First-principles data

We ran r²SCAN on Li in Fm-3m and found that its density of states within about 0.2 eV of the Fermi level is 0.457 states/eV per atom, its mean Fermi velocity is 8.793 10⁵ m/s, its shear modulus (Hill average) is 5.40 GPa, its Young's modulus (Hill average) is 14.25 GPa, its elastic constant C11 is 15.45 GPa and its elastic constant C12 is 11.88 GPa. In the lab, Li (Im-3m) shows a Young's modulus of 11.47 GPa. In the lab, Li (phase not stated) shows a shear modulus of 4.2 GPa (83 K, low reliability). When AlB2-type vanadium diboride (+1.5% strain along [11-20], no Poisson relaxation) is calculated with AM05, the density of states within about 0.2 eV of the Fermi level is 0.395 states/eV per atom, the mean Fermi velocity is 4.969 10⁵ m/s, the Drude plasma energy (mean over directions) is 6.094 eV, the resistivity times mean free path, ρλ (mean over directions) is 7.169 10⁻¹⁶ Ω m², the energy relative to the unstrained cell is 3.629 meV/atom and the uniaxial stress, positive in tension is 10.23 GPa. When hexagonal close-packed rubidium is calculated with PBE, the density of states within about 0.2 eV of the Fermi level is 0.766 states/eV per atom. We ran LDA on ordered Ta0.5Nb0.5C in No. 187 and found that its density of states within about 0.2 eV of the Fermi level is 0.788 states/eV per atom and its mean Fermi velocity is 3.672 10⁵ m/s. We ran PBE on TaNi2 in No. 139 (+2% strain along [110], no Poisson relaxation) and found that its density of states within about 0.2 eV of the Fermi level is 0.436 states/eV per atom and its mean Fermi velocity is 4.178 10⁵ m/s. We ran PBE on Ta2Be in I4/mcm and found that its density of states within about 0.2 eV of the Fermi level is 0.689 states/eV per atom. When ZrCl2 in Fm-3m is calculated with PBEsol, the density of states within about 0.2 eV of the Fermi level is 1.665 states/eV per atom, the mean Fermi velocity is 1.620 10⁵ m/s, the Drude plasma energy (mean over directions) is 2.701 eV and the resistivity times mean free path, ρλ (mean over directions) is 11.60 10⁻¹⁶ Ω m². When Heusler LiAg2Sn in No. 225 is calculated with LDA, the density of states within about 0.2 eV of the Fermi level is 0.232 states/eV per atom and the mean Fermi velocity is 11.94 10⁵ m/s. We ran PBEsol on Sc2Ge in No. 194 and found that its density of states within about 0.2 eV of the Fermi level is 1.329 states/eV per atom, its shear modulus (Hill average) is 39.87 GPa, its Young's modulus (Hill average) is 103.8 GPa, its elastic constant C11 is 140.8 GPa, its elastic constant C12 is 95.68 GPa and its elastic constant C13 is 40.41 GPa. We ran r²SCAN on fcc Ir in Fm-3m (at 5 GPa) and found that its density of states within about 0.2 eV of the Fermi level is 0.858 states/eV per atom, its mean Fermi velocity is 8.320 10⁵ m/s, its Drude plasma energy (mean over directions) is 10.91 eV and its resistivity times mean free path, ρλ (mean over directions) is 3.707 10⁻¹⁶ Ω m². Experiment gives Ir (Fm-3m) a product of resistivity and mean free path of 3.8 10⁻¹⁶ Ω m² (film, 295 K, by Fuchs' model, Fuchs-Sondheimer fit of resistivity against thickness). When LaAuGe in No. 186 ((0001)-plane biaxial strain: -1.5%) is calculated with PBE (remark: doubtful), the density of states within about 0.2 eV of the Fermi level is 0.218 states/eV per atom. We ran PBE on TaVN2 in No. 25 (with the lattice vectors of TaNbN2) and found that its density of states within about 0.2 eV of the Fermi level is 0.094 states/eV per atom. When YAg2Sn in Fm-3m (on the lattice of YPd2Sn) is calculated with LAK, the density of states within about 0.2 eV of the Fermi level is 0.276 states/eV per atom. When CsCl-type cobalt aluminide ((001)-plane biaxial strain: -0.8%) is calculated with PBEsol, the density of states within about 0.2 eV of the Fermi level is 0.416 states/eV per atom, the mean Fermi velocity is 3.236 10⁵ m/s, the Drude plasma energy (mean over directions) is 4.028 eV, the Drude plasma energy (in the basal plane) is 3.954 eV, the Drude plasma energy (along c) is 4.172 eV and the resistivity times mean free path, ρλ (mean over directions) is 17.22 10⁻¹⁶ Ω m². When ScYN2 in P4/nmm (on the lattice of ScInN2) is calculated with PBEsol, the density of states within about 0.2 eV of the Fermi level is 0.032 states/eV per atom. We ran PBEsol on platinum and found that its density of states within about 0.2 eV of the Fermi level is 1.784 states/eV per atom, its mean Fermi velocity is 4.312 10⁵ m/s, its Drude plasma energy (mean over directions) is 8.882 eV and its resistivity times mean free path, ρλ (mean over directions) is 3.446 10⁻¹⁶ Ω m². Experiment gives it a plasma energy of 5.15 eV (fcc, optical). We ran PBEsol on Mo3Cu in No. 221 and found that its density of states within about 0.2 eV of the Fermi level is 0.577 states/eV per atom, its mean Fermi velocity is 6.255 10⁵ m/s, its shear modulus (Hill average) is 83.51 GPa, its Young's modulus (Hill average) is 225.5 GPa, its elastic constant C11 is 293.3 GPa and its elastic constant C12 is 229.9 GPa. When AuGa2 in Fm-3m (on the lattice of PtGa2) is calculated with WC, the density of states within about 0.2 eV of the Fermi level is 0.278 states/eV per atom, the mean Fermi velocity is 11.73 10⁵ m/s, the elastic constant C11 is 134.8 GPa and the elastic constant C12 is 118.5 GPa. We ran WC on NiCoSi2 in No. 123 (with the lattice vectors of RuCoSi2) and found that its density of states within about 0.2 eV of the Fermi level is 0.612 states/eV per atom and its mean Fermi velocity is 3.886 10⁵ m/s. We ran LDA on TiPt2Al in P4mm and found that its density of states within about 0.2 eV of the Fermi level is 0.515 states/eV per atom and its mean Fermi velocity is 3.138 10⁵ m/s. We ran LDA on TaWTi2 in No. 225 and found that its density of states within about 0.2 eV of the Fermi level is 1.766 states/eV per atom and its mean Fermi velocity is 4.064 10⁵ m/s. When rock-salt hafnium carbide in No. 225 (external pressure of 16 GPa) is calculated with PBE+SOC, the density of states within about 0.2 eV of the Fermi level is 0.129 states/eV per atom. When PtCu2Al in Fm-3m is calculated with PBE, the density of states within about 0.2 eV of the Fermi level is 0.320 states/eV per atom and the mean Fermi velocity is 10.22 10⁵ m/s. When Zr in Fm-3m is calculated with r²SCAN, the density of states within about 0.2 eV of the Fermi level is 1.408 states/eV per atom and the mean Fermi velocity is 5.010 10⁵ m/s. When rock-salt scandium arsenide in No. 225 is calculated with PBEsol, the density of states within about 0.2 eV of the Fermi level is 0.139 states/eV per atom, the Drude plasma energy (mean over directions) is 3.126 eV and the resistivity times mean free path, ρλ (mean over directions) is 37.44 10⁻¹⁶ Ω m². When B2 ScCu in No. 221 is calculated with r²SCAN, the density of states within about 0.2 eV of the Fermi level is 0.651 states/eV per atom, the mean Fermi velocity is 5.263 10⁵ m/s, the Drude plasma energy (mean over directions) is 5.539 eV and the resistivity times mean free path, ρλ (mean over directions) is 9.320 10⁻¹⁶ Ω m². When SrGe4 in I4/mmm is calculated with r²SCAN (remark: doubtful), the density of states within about 0.2 eV of the Fermi level is 0.353 states/eV per atom. When Ti3CN2 in I4/mmm is calculated with r²SCAN, the density of states within about 0.2 eV of the Fermi level is 0.343 states/eV per atom, the Drude plasma energy (mean over directions) is 6.197 eV, the Drude plasma energy (in the basal plane) is 6.761 eV, the Drude plasma energy (along c) is 4.879 eV, the resistivity times mean free path, ρλ (mean over directions) is 8.538 10⁻¹⁶ Ω m² and the resistivity times mean free path, ρλ (in the basal plane) is 7.310 10⁻¹⁶ Ω m². When ScPd2Sn in No. 225 (with the lattice vectors of YPd2Sn) is calculated with PBEsol, the density of states within about 0.2 eV of the Fermi level is 0.520 states/eV per atom, the mean Fermi velocity is 4.915 10⁵ m/s, the shear modulus (Hill average) is 24.14 GPa, the Young's modulus (Hill average) is 66.37 GPa, the elastic constant C11 is 102.2 GPa and the elastic constant C12 is 81.27 GPa. When PtRu3 in Pmmm (on the lattice of PtCu3) is calculated with PBEsol+SOC, the density of states within about 0.2 eV of the Fermi level is 0.881 states/eV per atom and the mean Fermi velocity is 5.216 10⁵ m/s. When Hf2Pd in No. 139 ((001)-plane biaxial strain: -0.5%) is calculated with PBEsol, the density of states within about 0.2 eV of the Fermi level is 0.610 states/eV per atom, the mean Fermi velocity is 4.719 10⁵ m/s, the Drude plasma energy (mean over directions) is 4.718 eV, the Drude plasma energy (in the basal plane) is 4.765 eV, the Drude plasma energy (along c) is 4.625 eV and the resistivity times mean free path, ρλ (mean over directions) is 12.11 10⁻¹⁶ Ω m². We ran r²SCAN on lanthanum monoselenide in No. 225 (with the lattice vectors of LaSb) and found that its density of states within about 0.2 eV of the Fermi level is 0.855 states/eV per atom, its mean Fermi velocity is 5.050 10⁵ m/s, its shear modulus (Hill average) is 19.41 GPa, its Young's modulus (Hill average) is 45.26 GPa, its elastic constant C11 is 52.79 GPa and its elastic constant C12 is 7.46 GPa.